At the PET-MAD-S 1.6+D3(BJ) (machine-learned potential) level, NaHgSbS4 (I-4) shows a C11 of 27.32 GPa, a C12 of 21.83 GPa, a C13 of 15.83 GPa, a C33 of 17.92 GPa and a C44 of 5.75 GPa.
At the PBEsol+SOC level, Ag5W (R32, No. 155) shows an electronic density of states near the Fermi level (within about 0.2 eV) of 0.932 states/eV per atom.
According to PBEsol on HSE06 bands + SOC, GaBP2 (P-4m2, No. 115) (+1.6% uniaxial deformation along [100]) (remark: doubtful) has an electron mobility along the stress direction at 300 K of 820.9 cm²/(V s), an orientation-averaged mobility of holes at 300 K of 776.0 cm²/(V s), a μh along the stress axis at 300 K of 133.2 cm²/(V s) and a 300 K mobility of holes averaged over directions perpendicular to the stress of 1097 cm²/(V s).
At the PBEsol level, Ni3AgAu2In6 (R-3) shows a lowest Γ-point phonon frequency excluding acoustic modes (imaginary reported as negative) of 57.42 cm^-1.
According to PBEsol, Hg2Zn2Se3Te (Pm) has a ΔHf of -0.36 eV atom⁻¹.
According to r²SCAN, CdSnSTe (Cm) has a directionally averaged hole effective mass (harmonic mean) of 1.047 mₑ.
At the MACE-MPA-0 (machine-learned potential) level, Sb2Te5 (Fdd2, No. 43) shows a ΔHf of -0.01 eV atom⁻¹.
According to MACE-MPA-0+D3(BJ) (machine-learned potential), SrTeSO6 (R3) has a volume of 20.8 A^3/atom.
At the HSE06 level, Na2ZnO2 (Ibam) shows a computed VBM–CBM gap of 3.10 eV.
At the r²SCAN level, SnGaV4C2 (P-6m2, No. 187) shows a ΔHf of -0.49 eV atom⁻¹.
According to MACE-MPA-0 (machine-learned potential), GaRhIrSc (F-43m, No. 216) has a lowest Γ-point phonon frequency excluding acoustic modes (imaginary reported as negative) of 146.7 cm^-1.
According to PBEsol, Cu2AgAu (P4/mmm, No. 123) has an electronic density of states near the Fermi level (within about 0.2 eV) of 0.263 states/eV per atom, an average Fermi velocity of 8.702 10⁵ m/s, a polycrystalline shear modulus in the Voigt-Reuss-Hill approximation of 41.97 GPa, a Hill-averaged Young's modulus of 115.5 GPa, a C11 of 204.9 GPa and a C12 of 120.3 GPa.
At the r²SCAN level, L12 Pt3Cr (+0.75% (110) biaxial strain) shows a magnetic moment of 0.76 μB/atom. In experiments on Pt3Cr (Pm-3m), the net moment is 0.63 μB/atom (from the magnetisation, on an annealed alloy).
According to MACE-MPA-0+D3(BJ) (machine-learned potential), Sb4S5 (P21) (at 2 GPa) (remark: doubtful: it relaxed to a cell whose proportions differ from the given one's by over 8%) has a lowest Γ-point phonon frequency excluding acoustic modes (imaginary reported as negative) of 29.58 cm^-1.
At the r2SCAN+SOC level, CrC (Fm-3m, No. 225) ((110) plane strained biaxially by +1.6%, remaining dimensions unchanged) shows an electronic density of states near the Fermi level (within about 0.2 eV) of 0.410 states/eV per atom, a largest atomic spin magnetic moment of 2.241 μB and a maximum absolute local orbital moment of 0.022 μB.
According to GFN1-xTB (tight binding), Pb4GeSe3Te2 (R3m, No. 160) (fixed Pb4SnSe3Te2 cell) has a lowest Γ-point phonon frequency excluding acoustic modes (imaginary reported as negative) of -136.9 cm^-1.
According to PBEsol, W2Ti (Fd-3m, No. 227) has a resistivity ρ at 300 K of 12.5 uOhm cm.
At the r²SCAN level, LaC (I4/mmm, No. 139) (remark: doubtful: the result may have an error that comes from the set-up or the analysis) shows a ρph(300 K) in the ab plane of 109.9 uOhm cm, a c-axis resistivity due to electron-phonon scattering at 300 K of 12.54 uOhm cm, a λ of 0.616 and a 300 K electron mean free path of 5.637 nm.
At the HISS level, Zn2Cu2MgSr (P-3m1, No. 164) (remark: without LO-TO splitting) shows a highest optical phonon frequency at Γ of 243 cm^-1.
According to GFN1-xTB (tight binding), Cu2BeCl4 (I-42m, No. 121) has a polycrystalline shear modulus in the Voigt-Reuss-Hill approximation of 10.05 GPa, a Hill-averaged Young's modulus of 27.44 GPa, a C11 of 40.92 GPa, a C12 of 27.20 GPa, a C13 of 31.76 GPa and a C33 of 46.42 GPa.
At the r²SCAN level, Hg2AgBSe4 (I-4, No. 82) shows a unit-cell parameter a of 5.808 Å, a c of 11.45 Å, a volumetric mass density of 7.186 g cm⁻³ and a ⟨dNN⟩ of 2.303 Å.
According to r²SCAN, SrCuO2 (P4/mmm) (on the lattice of SrAgO2) has a ⟨dNN⟩ of 2.249 Å and an average distance from the Cu site to its 4 nearest neighbors of 2.101 Å.
According to HSE06, Ag2SiSe3 (P2_1/c, No. 14) (-1.2% uniaxial deformation along [010]) has a lowest Γ-point phonon frequency excluding acoustic modes (imaginary reported as negative) of 22.08 cm^-1.
At the PET-OMat-S (machine-learned potential) level, CdPt5Sb (P4/mmm) (remark: without LO-TO splitting) shows a highest optical phonon frequency at Γ of 193 cm^-1.